HSE06 run on iron tetrafluoride (#65), +1.5% uniaxial deformation along [100], cell otherwise fixed (remark: not the ground state) finished: maximum site-projected spin moment = 3.333 μ_B
PBEsol run on intermetallic Sc4AuCu3 (#123) finished: density of states within about 0.2 eV of the Fermi energy = 0.702 states/eV per atom, Hill shear modulus = 43.36 GPa, Young's modulus (Voigt–Reuss–Hill average) = 114.1 GPa, C11 = 164.5 GPa, C12 = 60.26 GPa, C13 = 83.36 GPa
HSE03 run on Sc6As2PSe3 (#12), uniaxial [100] strain of +1.2% finished: density of states within about 0.4 eV of the Fermi energy = 0.345 states/eV per atom, E_strain = 1.310 meV/atom, σ (uniaxial, tension positive) = 1.783 GPa
PET-OMat-S (machine-learned potential) run on intermetallic Ru2Cu2Co (#71) finished: formation energy from the elements = 0.2 eV per atom
BEEF-vdW run on MoSiC2 (P63mc) finished: average volume per atom = 12 Å³ per atom
MACE-MPA-0 (machine-learned potential) run on NiZnTe (F-43m) finished: Hill shear modulus = 26.41 GPa, Young's modulus (Voigt–Reuss–Hill average) = 71.25 GPa, C11 = 113.7 GPa, C12 = 61.11 GPa, C44 = 26.48 GPa, polycrystalline Poisson's ratio ν (Hill average) = 0.349
r2SCAN run on KBiO2 (C2/c), +3% biaxial strain in the (010) plane finished: lowest zone-center optical phonon frequency (negative if imaginary) = 68.10 1/cm, one-third of the trace of the high-frequency dielectric tensor = 3.924, polarization-averaged long-wavelength refractive index = 1.981
AM05 run on barium copper hafnium sulfide (BaCu2HfS4) (#23), +2.4% uniaxial deformation along [100], cell otherwise fixed finished: E_strain = 3.408 meV/atom, σ (uniaxial, tension positive) = 1.947 GPa
PBEsol run on intermetallic LaIrZn (#187), uniaxial [1-100] strain of +1.6% finished: lowest zone-center optical phonon frequency (negative if imaginary) = 70.05 1/cm
HLE17 run on ordered ZrPtSn0.5Si0.5 (#160), with the lattice vectors of Zr2Pt2GeSi finished: theoretical smallest direct gap = 1.259 eV
r2SCAN+D3(BJ)-ATM run on Cs3NaMoWO8 (P3m1), -1% biaxial strain in the (0001) plane finished: theoretical electronic band gap = 5.1 eV
PBEsol run on intermetallic AuNi2Zn (#119) finished: average volume per atom = 13 Å³ per atom
PBEsol+SOC run on barium ruthenium copper nitride (Ba2RuCuN) (#123) finished: density of states within about 0.2 eV of the Fermi energy = 0.394 states/eV per atom
HSE12s run on intermetallic RhCu5 (#65) (remark: without LO-TO splitting) finished: maximum zone-center phonon frequency (no LO-TO splitting) = 235 1/cm
HSE06 run on intermetallic BaMgPt2In (#119), with the lattice vectors of BaMgPt2Al finished: density of states within about 0.2 eV of the Fermi energy = 0.380 states/eV per atom
r2SCAN+rVV10 run on TiVSi (P4/nmm) finished: density of states within about 0.2 eV of the Fermi energy = 0.510 states/eV per atom
BLYP run on intermetallic Y2ZrCu3 (#164) finished: density of states within about 0.2 eV of the Fermi energy = 1.140 states/eV per atom
SOGGA run on YMgPd6 (P4/mmm) finished: density of states within about 0.2 eV of the Fermi energy = 0.927 states/eV per atom
PBEsol run on Mg2CuPt3Zn6 (Imm2) finished: bulk modulus = 121 GPa
SevenNet-0 (machine-learned potential) run on intermetallic BaCuZnAl (#160) finished: Hill shear modulus = 16.21 GPa, Young's modulus (Voigt–Reuss–Hill average) = 43.05 GPa, C11 = 75.25 GPa, C12 = 34.96 GPa, C13 = 26.04 GPa, C33 = 57.34 GPa
r2SCAN+SOC run on K2HfF4BrCl (#8) finished: formation energy from the elements = -3.2 eV per atom
PET-OMAD-S (machine-learned potential) run on Cu2HgGeSe2Te2 (Fmm2), -0.8% biaxial strain in the (010) plane (remark: without LO-TO splitting) finished: maximum zone-center phonon frequency (no LO-TO splitting) = 239 1/cm
PBEsol run on CuAlSTe (#9), ε_biax = +3% in the (001) plane, all other strains zero (remark: doubtful) finished: one-third of the trace of the high-frequency dielectric tensor = 8.922, polarization-averaged long-wavelength refractive index = 2.987
r2SCAN run on Ca5SSe4 (Immm) finished: lowest zone-center optical phonon frequency (negative if imaginary) = 82.91 1/cm, average κL at 300 K = 10.18 W m-1 K-1, Tr(κL)/3 at 300 K with zero isotopic mass variance = 10.72 W m-1 K-1
HSE06 run on Pb3CdSSe3 (#44), ε_biax = +1% in the (001) plane, all other strains zero finished: theoretical electronic band gap = 1.4 eV
LDA run on cubic zirconium monophosphide finished: average volume per atom = 18 Å³ per atom [measured: volume 18.30 Å³/atom (diffraction)]
r2SCAN run on intermetallic AuPd (#59) (remark: without LO-TO splitting) finished: maximum zone-center phonon frequency (no LO-TO splitting) = 184 1/cm
optB88-vdW run on thallium cadmium indium chloride (TlCdInCl6) (#149) (remark: doubtful: it relaxed to a cell whose proportions differ from the given one's by over 8%) finished: average volume per atom = 30 Å³ per atom
r2SCAN run on ordered Ba0.5Ca0.5Pd2Zn2 (#65) finished: average volume per atom = 20 Å³ per atom
PBEsol run on 2H-copper aluminum oxide (remark: without LO-TO splitting) finished: maximum zone-center phonon frequency (no LO-TO splitting) = 837 1/cm [measured: CuAlO2 (delafossite 3R, R-3m): highest zone-centre phonon 773 cm⁻¹ (powder, 300 K, Raman spectroscopy)]
LDA run on L12 CoPt3 finished: lowest zone-center optical phonon frequency (negative if imaginary) = 124.8 1/cm
HSE06 run on BeCu2BrCl3 (Cm), -2.4% biaxial strain in the (010) plane, other dimensions held finished: theoretical smallest direct gap = 3.940 eV, E_strain = 5.596 meV/atom, average in-plane normal stress (+ tensile, − compressive) = -1.753 GPa